[r2SCAN+rVV10] Sn₁₅Cd₈TcMg₈As₃₂ in P4̄: formation energy = -0.27 eV/atom
[r²SCAN] U₂SbN₂ in I4/mmm, neutral N vacancy, N-rich: formation energy = 3.10 eV
[r²SCAN] Zr₄SiC₃ in P6₃/mmc: volume = 14.7 Å³/atom
[r²SCAN] Rb₈Zn₄Ge₄O₁₇ in P2₁: formation energy = -1.77 eV/atom
[r2SCAN+rVV10] Li3Sr2Bi in R-3m, (02-21) surface: surface energy = 0.49 J/m2
[r²SCAN] (010)-oriented beta-distrontium silicate surface in P2₁/c: surface energy = 0.95 J/m2
[r²SCAN] (011)-oriented PbCd₁₅Ge₈Si₈P₃₂ surface in P1: surface energy = 0.72 J/m2
[r²SCAN] Ir₂MnW in P4/mmm: shear modulus = 167 GPa, Young's modulus = 413 GPa
[r²SCAN] lithium metagermanate in Cmc2₁: density = 3.53 g/cm³, energy above competing phases = 5 meV/atom, cohesive energy = 4.72 eV/atom [lab value: density = 3.5 g/cm³ (single crystal, 293 K, ultrasonic velocity)]
[r²SCAN] ZrBi₁₂O₂₀ sillenite: density = 8.96 g/cm³, energy above competing phases = 24 meV/atom, cohesive energy = 4.21 eV/atom
[r2SCAN+rVV10] Ba2Sr2O(O2)3 in Pmma, (010) surface (remark: from the mean of two faces 1.0 eV apart; about 0.8 eV more on a face of like energy; a learned potential puts a cut that couldn't be used 0.12 J/m² lower; the crystal distorts in a learned potential): semilocal ionisation energy = 3.60 eV, semilocal electron affinity = 0.16 eV
[r²SCAN] (101̄3)-oriented Al₃Ca surface in P6₃/mmc: surface energy = 0.94 J/m2
[r2SCAN+rVV10] Sr2CdS3 in P2/m, (201) surface: ionization potential = 4.86 eV
[r²SCAN] diniobium pentoxide in I4̄m2: density = 4.53 g/cm³, energy above competing phases = 53 meV/atom, cohesive energy = 6.70 eV/atom [lab value: Nb2O5 (phase not stated): density = 4.55 g/cm³, cohesive energy = 6.79 eV per atom]
[r2SCAN+rVV10] BiYAsI₃ in P3: magnetic moment = 0.00 μB/atom
[r2SCAN+rVV10] AgCu3In4Te8 in P1: volume = 30.7 Å³/atom
[r²SCAN] monazite-type yttrium(III) phosphate: volume = 11.3 Å³/atom [lab value: YPO4 (I41/amd): volume = 11.90 Å³/atom (diffraction)]
[r2SCAN+U+rVV10] Cu₂B₂O₅ in C2/m: density = 4.30 g/cm³, energy above competing phases = 100 meV/atom
[r²SCAN] (123)-oriented Al₆Ru₂Ni₃ surface in Immm, no spin: work function = 4.80 eV
[the study of doping limits (r2SCAN, against HSE06's band edges)] Sn₄Na₈O₁₁ in P1: n-type doping limit below the conduction-band bottom = 1.00 eV, p-type doping limit above the valence-band top = 0.91 eV
[r2SCAN+rVV10] (011̄2)-oriented germanium ditelluride surface in P3̄m1: surface energy = 0.34 J/m2
[r²SCAN] Hf₂CaN₃ in Fddd: formation energy = -1.84 eV/atom
[r²SCAN] (103̄)-oriented ordered NiGe₀.₇₅Si₀.₂₅ surface in P2₁/m, no spin: surface energy = 1.51 J/m2
[a search for hops corrected in HSE06 (with a learned potential, which alone relaxed some or all structures)] BaGe2O5 in Cmce: migration barrier for interstitial H along the easiest path, by HSE06 = 0.72 eV
[r²SCAN] Mo₂W₈V₂O₃₅ in C2: electronic permittivity by r2SCAN = 5.44
[r2SCAN+rVV10] (010)-oriented Al₇Sb₂Te₈ surface in C2: surface energy = 0.32 J/m2
[r²SCAN] In8Ga6AlMoF32 in P1: volume = 14.7 Å³/atom
[GGA-PBEsol] ordered Ta₀.₅Nb₀.₅C in P6₃/mmc: density = 11.29 g/cm³, energy above competing phases = -10 meV/atom, states at Fermi level = 0.20 per eV per atom
[the study of adsorption in HSE06 (starting from r2SCAN's structures)] (150)-oriented ordered Mg₀.₈Zn₀.₂O surface in Cmc2₁: adsorption energy of H by HSE06 = 0.28 eV
[r²SCAN] NaBC in Cmce: shear modulus = 80 GPa, Young's modulus = 193 GPa
[r²SCAN] (001)-oriented Cu₄₈TcGe₇ surface in Pmm2 (remark: on the TcCu4Ge2 side of (001), O next to Tc, H to Cu and Tc): energy of H2O's fragments side by side in r2SCAN = -0.36 eV
[r2SCAN+rVV10] SnOF₂ in C2/c: formation energy = -2.35 eV/atom